Gd2AsO2 in I4/mmm by SCAN+rVV10 -> volume 18.4 Å³/atom
Na2InSbI5Br in P1 by MACE-MPA-0 (machine-learned potential) -> formation energy -0.93 eV/atom
Ta (tantalum) in Im-3m, ε_[001] = +1%, uniaxial by LAK -> density of states within about 0.2 eV of the Fermi level 1.271 states/eV per atom, mean Fermi velocity 5.794 10⁵ m/s, Drude plasma energy (mean over directions) 8.037 eV, Drude plasma energy (in the basal plane) 8.094 eV, Drude plasma energy (along c) 7.924 eV, resistivity times mean free path, ρλ (mean over directions) 4.858 10⁻¹⁶ Ω m² [measured: unstrained Ta (Im-3m): plasma energy = 6.2 eV, plasma energy = 7.2 eV (295 K, Drude fit)]
Cs2Sn2BrCl5 in Cm by r²SCAN+rVV10 -> hole mass (harmonic mean over directions) 0.722 m_e